Calculated properties

According to r²SCAN, scandium aluminum gallium nitride (Sc3AlGaN5) in Imm2 (remark: without LO-TO splitting) has a maximum zone-center phonon frequency (no LO-TO splitting) of 701 1/cm.
At the PBE level, barium lanthanum gallium oxide (BaLaGaO4) in I4mm (+1.5% uniaxial strain along [001]) (remark: without LO-TO splitting) shows a maximum zone-center phonon frequency (no LO-TO splitting) of 559 1/cm.
At the PBEsol level, rosiaite-type lead metaantimonate (+2.4% biaxial strain in the (10-10) plane) (remark: without LO-TO splitting) shows a maximum zone-center phonon frequency (no LO-TO splitting) of 620 1/cm.
According to optB88-vdW, lithium copper oxide (LiCuO2) in C2/m (at 10 GPa) (remark: without LO-TO splitting) has a maximum zone-center phonon frequency (no LO-TO splitting) of 629 1/cm.
When InP (F-43m) is measured, the highest zone-centre phonon is 306.9 cm⁻¹ (zinc blende (B3), confocal micro-Raman). According to PET-OMAD-S+D3(BJ) (machine-learned potential), zinc blende indium monophosphide (remark: without LO-TO splitting) has a maximum zone-center phonon frequency (no LO-TO splitting) of 307 1/cm.
At the PBE level, WGe2 in I4/mmm (remark: without LO-TO splitting) shows a maximum zone-center phonon frequency (no LO-TO splitting) of 260 1/cm.
At the PET-OMat-S (machine-learned potential) level, the Mn-Fe-Co-Ni compound MnFeCoNi9 in P4mm (remark: without LO-TO splitting) shows a maximum zone-center phonon frequency (no LO-TO splitting) of 283 1/cm.
According to MACE-MPA-0 (machine-learned potential), tantalum niobium vanadium carbide (Ta3Nb4VC4) in P3m1 (remark: without LO-TO splitting) has a maximum zone-center phonon frequency (no LO-TO splitting) of 607 1/cm.
In experiments on Si (P63/mmc), the highest zone-centre phonon is 516 cm⁻¹ (4-layer polytype, powder, Raman at room temperature). According to SCC-DFTB (tight binding), hexagonal diamond Si in P63/mmc (remark: without LO-TO splitting) has a maximum zone-center phonon frequency (no LO-TO splitting) of 508 1/cm.
According to MACE-MPA-0 (machine-learned potential), BCCaGe in P4/nmm (remark: without LO-TO splitting) has a maximum zone-center phonon frequency (no LO-TO splitting) of 1063 1/cm.
Experimentally, unstrained BiB3O6 (C2) has a highest zone-centre phonon of 1484 cm⁻¹ (single crystal, 300 K, polarized infrared reflectivity). At the PBE level, α-BiB3O6 in C2 (-2.4% uniaxial strain along [001]) (remark: doubtful: it relaxed to a cell whose proportions differ from the given one's by over 8%; without LO-TO splitting) shows a maximum zone-center phonon frequency (no LO-TO splitting) of 1443 1/cm.
At the PET-OMat-S (machine-learned potential) level, fct iron platinum (+1.5% biaxial strain in the (001) plane, other dimensions held) (remark: without LO-TO splitting) shows a maximum zone-center phonon frequency (no LO-TO splitting) of 234 1/cm.
At the SevenNet-0 (machine-learned potential) level, Mn2Au in I4/mmm (remark: not the ground state; doubtful: it relaxed to a cell whose proportions differ from the given one's by over 8%; without LO-TO splitting) shows a maximum zone-center phonon frequency (no LO-TO splitting) of 308 1/cm.
According to PET-MAD-S 1.6 (machine-learned potential), lithium palladium gallium hydride (LiPdGaH6) in P-31c (remark: without LO-TO splitting) has a maximum zone-center phonon frequency (no LO-TO splitting) of 1541 1/cm.
At the MACE-MPA-0 (machine-learned potential) level, Ga3In2P9Sc3Y in P31m (remark: without LO-TO splitting) shows a maximum zone-center phonon frequency (no LO-TO splitting) of 295 1/cm.
At the r²SCAN level, scandium gallium nitride (Sc4GaN5) in I4/mmm (remark: without LO-TO splitting) shows a maximum zone-center phonon frequency (no LO-TO splitting) of 724 1/cm.
At the PBE level, zirconium dialuminide in Fddd (remark: without LO-TO splitting) shows a maximum zone-center phonon frequency (no LO-TO splitting) of 338 1/cm.
At the PBEsol level, lithium manganese nitride (Li2MnN2) in P-3m1 (-1.5% uniaxial strain along [1-100]) (remark: without LO-TO splitting) shows a maximum zone-center phonon frequency (no LO-TO splitting) of 683 1/cm.
Measurements on AlSb (F-43m) find a highest zone-centre phonon of 319 cm⁻¹ (infrared reststrahlen reflectivity). At the PBE level, B3 aluminium antimonide (remark: without LO-TO splitting) shows a maximum zone-center phonon frequency (no LO-TO splitting) of 305 1/cm.
At the SevenNet-l3i5 (machine-learned potential) level, mercury zinc telluride (HgZnTe2) in P3m1 (remark: without LO-TO splitting) shows a maximum zone-center phonon frequency (no LO-TO splitting) of 149 1/cm.
According to PBE+D3(BJ), indium(II) telluride in R3m (on the lattice of InSe) (remark: without LO-TO splitting) has a maximum zone-center phonon frequency (no LO-TO splitting) of 235 1/cm.
At the PET-MAD-S 1.6 (machine-learned potential) level, AsFHg2 in R3m (remark: without LO-TO splitting) shows a maximum zone-center phonon frequency (no LO-TO splitting) of 213 1/cm.
According to GFN1-xTB (tight binding), Ge5Si3Sn2 in I-4m2 (remark: without LO-TO splitting) has a maximum zone-center phonon frequency (no LO-TO splitting) of 338 1/cm.
At the PBE level, Sc3LuN in Pm-3m (remark: without LO-TO splitting) shows a maximum zone-center phonon frequency (no LO-TO splitting) of 301 1/cm.
At the MACE-MPA-0 (machine-learned potential) level, Mg2ScBiO6 in P4/mmm (remark: without LO-TO splitting) shows a maximum zone-center phonon frequency (no LO-TO splitting) of 765 1/cm.
At the PBEsol level, α-AlF3 in R-3c (+1% biaxial strain in the (0001) plane) (remark: without LO-TO splitting) shows a maximum zone-center phonon frequency (no LO-TO splitting) of 696 1/cm.
According to PET-OMAD-S (machine-learned potential), Al3AsP2 in I-4m2 (remark: without LO-TO splitting) has a maximum zone-center phonon frequency (no LO-TO splitting) of 431 1/cm.
According to SevenNet-0 (machine-learned potential), Sr2BiNbO6 in Pmm2 (remark: without LO-TO splitting) has a maximum zone-center phonon frequency (no LO-TO splitting) of 747 1/cm.
At the SevenNet-0+D3(BJ) (machine-learned potential) level, indium aluminum phosphide (In4AlP5) in R3m (remark: without LO-TO splitting) shows a maximum zone-center phonon frequency (no LO-TO splitting) of 409 1/cm.
According to PBEsol, layered lithium niobite (+1% biaxial strain in the (11-20) plane) (remark: without LO-TO splitting) has a maximum zone-center phonon frequency (no LO-TO splitting) of 696 1/cm.
At the vdW-DF-C09 level, the Pd-Ni-In-Sn compound PdNiIn2Sn4 in P-3m1 (remark: without LO-TO splitting) shows a maximum zone-center phonon frequency (no LO-TO splitting) of 199 1/cm.
At the PET-MAD-S 1.6 (machine-learned potential) level, a 2D form of tungsten molybdenum telluride (WMoTe4) (+2.4% biaxial strain in its plane) (remark: without LO-TO splitting) shows a maximum zone-center phonon frequency (no LO-TO splitting) of 273 1/cm.